We ran r²SCAN on intermetallic Mg2Hg (R-3m) and found that its volume is 22.2 Å³ per atom. As measured, Mg2Hg (Pnma) has a volume of 21.05 Å³/atom (diffraction).
When BaGe4O9(11-21) surface (P321) is calculated with r²SCAN, the surface energy is 0.91 J/m².
When La3MoC3 (P63/m) is calculated with r²SCAN, the volume is 21.6 Å³ per atom.
We ran r²SCAN on KSbO5H4 (P-1) and found that its density is 3.48 g/cm³, its energy above competing phases is -15 meV/atom and its cohesive energy is 3.83 eV/atom.
We ran r²SCAN on the lithium magnesium mercury silicide LiMg4HgSi (P4/mmm) and found that its volume is 19.9 Å³ per atom.
We ran r²SCAN on GeSi2O6 (C2) and found that its electronic permittivity is 2.54, its lowest optical vibration at Γ is 127 cm⁻¹ and its highest vibration at Γ, with the longitudinal shift is 1197 cm⁻¹.
We ran r²SCAN on intermetallic Ti3W (Fm-3m) and found that its largest atomic moment is 0.98 μB, its magnetisation is 0.38 T, its size of the spin polarisation at Fermi level is 16 % and its lead of parallel spins over the best other order is 35 meV per magnetic atom.
We ran r²SCAN on intermetallic LiSr6Mg23(2 1 1) surface (Fm-3m) and found that its surface energy is 0.69 J/m².
When ZnAl2SiN4 (I-42m) is calculated with r²SCAN, the shear modulus is 130 GPa and the Young's modulus is 325 GPa.
When LuMoC2 (P63/mmc) is calculated with r²SCAN, the volume is 11.9 Å³ per atom.
We ran r2SCAN+rVV10 on TiWMoO8 (P21) and found that its density is 6.00 g/cm³ and its energy above competing phases is 21 meV/atom.
When the manganese iron nitride MnFeN2 (P-4m2) (double counting: fixed, bands: r2scan, kelvin: 600) is calculated with r2SCAN+DMFT at 600 K with a fixed double counting, the resistivity's change with a tenth of the assumed scattering rate is 52 %.
We ran DD-r2SCANH with spin-orbit coupling on RbTaO3 (Fd-3m) and found that its excess of the least direct gap over the band gap by DD-r2SCANH is 0.12 eV.
We ran r2SCAN+rVV10 on DySi3O (P-3m1) and found that its volume is 18.2 Å³ per atom.
We ran the Boltzmann equation for a metal (on r2SCAN's electron-phonon coupling, with PBEsol's spin-orbit correction) on the yttrium bismuth telluride Y3BiTe2 (Immm) (spin-orbit: if heavy) and found that its phonon-limited resistivity at 300 K is 36.06 μΩ cm, its phonon-limited resistivity at 300 K along the best direction in r2SCAN, with any correction for spin-orbit coupling is 34.52 μΩ cm, its ratio of the highest to the lowest resistivity by direction in r2SCAN, with any correction for spin-orbit coupling is 1.11, its mean free path of electrons at 300 K in r2SCAN, with any correction for spin-orbit coupling is 4.9 nm, its Drude lifetime of the electrons at 300 K in r2SCAN, with any correction for spin-orbit coupling is 6.4 fs and its resistivity at 300 K of a square wire 8 nm wide in r2SCAN, with any correction for spin-orbit coupling is 46.5 μΩ cm.
We ran r²SCAN on the lead antimonide PbSb (P63/mmc) and found that its density is 8.54 g/cm³, its cohesive energy is 2.63 eV/atom and its states at Fermi level is 0.544 per eV per atom.
We ran GGA-PBEsol on intermetallic SrCuZnAl3 (P-6m2) and found that its formation energy is -0.26 eV per atom.
When Ba4Cu4Sn19 (I-43m) is calculated with r2SCAN+rVV10, the bulk modulus is 51 GPa.
When Ra5ThAu2Hg2 (P4/mmm) is calculated with GGA-PBEsol, the logarithmic mean energy of the phonons that couple is 4.6 meV, the London penetration depth without defects is 78 nm, the coherence length without defects is 309 nm, the spread of the superconducting gap over the Fermi surface is 67 % and the product of λ and the phonons' mean square energy is 21 meV².
When Ti2O3F2 (C2/c) (temperature: 300, carriers: holes, doping: 19) is calculated with r²SCAN, the longitudinal modulus, as AMSET was given it is 216 GPa.
When InCd6Sb4I3 (I-4m2) is calculated with r2SCAN+rVV10, the volume is 36.6 Å³ per atom.
We ran r2SCAN+rVV10 on the (1 0 1) face of copper beryllium telluride Cu2Be3Te4 (P-4m2) (remark: may be polar) and found that its surface energy is 0.41 J/m².
When the zirconium iodide ZrI2 (P63/mmc) is calculated with HSE06+D3, the calculated least direct gap is 1.42 eV, the calculated band gap with spin-orbit coupling is 0.68 eV, the density is 6.74 g/cm³ and the energy above competing phases is -84 meV/atom. Experimentally, ZrI2 (α (β-MoTe2 type), P21/m) has a band gap of 0.1 eV (approximate, electrical).
We ran r²SCAN on the lutetium copper telluride LuCuTe2 (P3m1) and found that its formation energy is -0.96 eV per atom.
We ran r²SCAN on NbTiMg7O6N3 (P3m1) and found that its density is 4.33 g/cm³, its energy above competing phases is 37 meV/atom, its cohesive energy is 5.50 eV/atom and its states at Fermi level is 0.09 per eV per atom.
We ran r2SCANh on the copper titanium tantalum oxide Cu3Ti2Ta2O12 (Pn-3) and found that its calculated least direct gap is 2.79 eV, its density is 6.85 g/cm³ and its energy above competing phases is 5 meV/atom.
We ran r²SCAN on the nickel beryllium silicide Ni4BeSi (P4/mmm) and found that its density is 7.65 g/cm³, its energy above competing phases is 18 meV/atom, its cohesive energy is 4.94 eV/atom and its states at Fermi level is 0.42 per eV per atom.
When the lithium niobium oxide LiNbO2 (R3m) is calculated with r2SCAN+rVV10, the bulk modulus is 167 GPa.
We ran HSE06+D3 on Sb2O(SeO3)2 (Imm2) and found that its volume is 18.4 Å³ per atom.
We ran r²SCAN on AlTi4SiN2 (Pmma) and found that its magnetic moment is 0.00 μB per atom.
When Ba6LaY(BO3)6 (R-3) is calculated with HSE, the calculated least direct gap is 6.37 eV and the calculated band gap with spin-orbit coupling is 6.35 eV.
We ran HSE on cubic BaSnO3 (Pm-3m) (temperature: 300, grain: 20) and found that its lattice thermal conductivity in its best direction at 300 K by the Boltzmann equation in HSE06 is 8.19 W/(m K), its mean lattice thermal conductivity with one isotope of each element at 300 K by the Boltzmann equation in HSE06 is 8.27 W/(m K), its share of the heat-carrying phonons' scattering that is by four-phonon collisions at 300 K by the Boltzmann equation in HSE06 is 13.6 %, its free path beyond which half of the heat is carried at 300 K by the Boltzmann equation in HSE06 is 13.1 nm, its lattice thermal conductivity along a at 300 K by the Boltzmann equation in HSE06 is 8.19 W/(m K) and its lattice thermal conductivity along b at 300 K by the Boltzmann equation in HSE06 is 8.19 W/(m K). When it is measured, the thermal conductivity is 9.7 W/(m K) (polycrystal, 95% dense, 295 K, from thermal diffusivity and heat capacity).